DFT results

crystal  space group  system  lab value  functional  remark  top optical phonon [cm-1]
ε-FeSi-type NiSi  -  -  NiSi (Pnma): highest zone-centre phonon 398 cm⁻¹ (film, Raman scattering at room temperature)  SevenNet-l3i5 (machine-learned potential)  without LO-TO splitting  329
orthorhombic AgCuHgI4  P222  +0.8% biaxial strain in the (100) plane  -  GFN1-xTB (tight binding)  without LO-TO splitting  177
tetragonal ordered Mg0.5Hg0.5I2  P-4m2  +1.5% biaxial strain in the (001) plane, other dimensions held  -  CHGNet 0.3.0+D3(BJ) (machine-learned potential)  without LO-TO splitting  259
tetragonal PbTiO3  P4mm  -0.8% uniaxial strain along [110]  unstrained PbTiO3 (tetragonal perovskite, P4mm): highest zone-centre phonon 626.8 cm⁻¹ (ceramic, 300 K, unpolarised Raman)  PET-OMat-S+D3(BJ) (machine-learned potential)  without LO-TO splitting  688
cubic InB3P4  P-43m  -  -  GFN1-xTB (tight binding)  without LO-TO splitting  620
tetragonal SbNbS4  I-4  -  -  MACE-MPA-0 (machine-learned potential)  without LO-TO splitting  382
TaSnTe4  -  2D sheet  -  PBEsol  without LO-TO splitting  181
tetragonal Ba2TiRuO6  P4/mmm  -  -  MACE-MPA-0 (machine-learned potential)  without LO-TO splitting  561
Al2PSb  P3m1  -  -  PET-MAD-S 1.6+D3(BJ) (machine-learned potential)  without LO-TO splitting  412
4H-ZnS  -  -  ZnS (F-43m): highest zone-centre phonon 277 cm⁻¹ (Raman scattering at room temperature)  PBEsol  without LO-TO splitting  337
SnSi3  P3m1  +3.6% uniaxial strain along [1-100]  -  LDA  without LO-TO splitting  463
trigonal Co2Rh  P-3m1  -  -  PET-OMat-S (machine-learned potential)  without LO-TO splitting  269
trigonal ordered In0.5Al0.5P0.5As0.5  P3m1  -1.6% biaxial strain in the (0001) plane  -  revPBE+D3(BJ)  without LO-TO splitting  417
orthorhombic Hf2Ti2NbN5  Imm2  -  -  MACE-MPA-0 (machine-learned potential)  without LO-TO splitting  540
cubic NaLiSiH6  F-43m  -  -  PBEsol+D3(BJ)  without LO-TO splitting  1978
ZrGeO4  Cmmm  at 4.5 GPa  ZrGeO4 (I41/a) at ambient pressure: highest zone-centre phonon 802 cm⁻¹ (powder, Raman spectroscopy)  PBEsol  without LO-TO splitting  806
rhombohedral Pb5C3Ge2  R3m  -  -  MACE-MPA-0 (machine-learned potential)  without LO-TO splitting  832
WMo  R-3m  at 9 GPa  -  SevenNet-l3i5 (machine-learned potential)  doubtful: it relaxed to a cell whose proportions differ from the given one's by over 8%; without LO-TO splitting  183
tetragonal BaAg2O2  I41/amd  -  -  r2SCAN  without LO-TO splitting  518
Hf3MoC4  Pm-3m  -  -  PBEsol  without LO-TO splitting  591
InGaPSb  Pmm2  on the lattice of InGaAsSb  -  PBE  without LO-TO splitting  268
tetragonal Pb2ZnSSe2  I-4m2  on the lattice of Cd2ZnSSe2  -  MACE-MPA-0 (machine-learned potential)  without LO-TO splitting  283
TiVCN  P4/mmm  -  -  PBEsol  without LO-TO splitting  657
orthorhombic IrCu2Al  Cmmm  -  -  SevenNet-l3i5 (machine-learned potential)  without LO-TO splitting  369
tetragonal K3Ta2NbO9  P4/mmm  -  -  r2SCAN  without LO-TO splitting  836
orthorhombic ZrSi4C4Sn  Imm2  -  -  MACE-MPA-0 (machine-learned potential)  without LO-TO splitting  752
orthorhombic ordered Ba0.5Sr0.5HfO3  Cmmm  -  -  MACE-MPA-0 (machine-learned potential)  without LO-TO splitting  760
trigonal ordered Hg0.5Zn0.5S0.5Te0.5  P3m1  -  -  PET-OMAD-S+D3(BJ) (machine-learned potential)  without LO-TO splitting  274
tetragonal RuNi  P4/mmm  +3% uniaxial strain along [100], other dimensions held  -  PBEsol  without LO-TO splitting  224
tetragonal WPt3  I4/mmm  -2.25% biaxial strain in the (001) plane  -  r2SCAN  without LO-TO splitting  207
tetragonal ordered CdS0.5Te0.5  P-4m2  +1.5% biaxial strain in the (110) plane, other dimensions held  -  Stillinger-Weber (force field)  without LO-TO splitting  353
wurtzite AlP  P63mc  +1% uniaxial strain along [1-100]  -  PBE  without LO-TO splitting  423